BeScB₂ (Cmcm), spin-orbit: if heavy by anisotropic Eliashberg theory in r²SCAN => anisotropic Eliashberg Tc (r2SCAN, with any spin-orbit correction) 0.0 K
V₃Nb₅Ba₂O₁₂ (Cmmm) by r²SCAN => elastic shear modulus 126 GPa, elastic modulus (E) 314 GPa
ZnMgNBr (Pbca), temperature: 300 by Boltzmann equation in PET-MAD, on a structure that the potential relaxed and DFT didn't => average lattice thermal conductivity at 300 K from the Boltzmann transport equation with a machine-learned potential 1.19 W/(m·K), MLIP-BTE lattice thermal conductivity κL in the best-conducting direction at 300 K 1.35 W/(m·K), MLIP-BTE phonon thermal conductivity at 300 K, minimised over all directions 1.10 W/(m·K), κL anisotropy (max/min) at 300 K from the phonon BTE with an ML potential 1.22, isotopically pure mean κL at 300 K (MLIP, BTE) 1.20 W/(m·K), average phonon linewidth as a percentage of frequency at 300 K from a BTE calculation with a machine learning potential (MLP) 4.29 %
TiVC2 (Pmmn), spin-orbit: if heavy by isotropic Eliashberg theory in r²SCAN => isotropic Eliashberg Tc 12.3 K
AgTe₃ (Im-3m), (321) slab by r²SCAN+rVV10 => specific surface energy 0.4 J m⁻²
AlSi6As (P3m1) by r²SCAN => volume 21 Å³ per atom
Bi2O2ICl (P4/nmm) by r²SCAN+rVV10 => density 7.89 g/cm3, decomposition energy ΔEd (compound minus competing phases) 4 meV per atom, atomisation energy per atom 3.56 eV per atom
HfGeVN₄ (P4₁22) by r²SCAN => density 7.73 g/cm3, atomisation energy per atom 5.82 eV per atom, density of states at the Fermi level 0.048 per eV per atom
Zr₂CS MAX phase (P6₃/mmc) by phonons alone in r²SCAN, at 300 K => electron mean free path λ at 300 K (r2SCAN, with any SOC correction) 19.7 nm, phonon contribution to the electrical resistivity at 300 K 16.11 micro-ohm cm [experiment: resistivity 176 μΩ cm (211 MAX phase, hexagonal, ceramic, 99.2% dense, 293.15 K, four-probe)]
ScBr3 (R-3c), (11-20) surface by r²SCAN+rVV10 => specific surface energy 0.4 J m⁻²
CoMg₁₅O₁₆ (R-3m) by r²SCAN+U, Reuss's bound at 300 K => bulk modulus at 300 K (Reuss average, r2SCAN+U) 159.2 GPa
Hf₂LuB₂N₂ (R-3m), spin-orbit: if heavy by the Boltzmann equation for a metal (on r²SCAN's electron-phonon coupling, with PBEsol's spin-orbit correction) => r2SCAN electron-phonon resistivity at 300 K, SOC-corrected where applicable 11.42 micro-ohm cm, ρel-ph (T = 300 K, lowest-resistivity direction) 9.24 micro-ohm cm, maximum-to-minimum directional resistivity ratio 2.33, electron mean free path λ at 300 K (r2SCAN, with any SOC correction) 16.7 nm, electron Drude lifetime τD at T = 300 K from r2SCAN, with spin–orbit correction if any 17.3 fs, r2SCAN resistivity of a square wire of width 8 nm at 300 K, including any spin-orbit correction 26.4 micro-ohm cm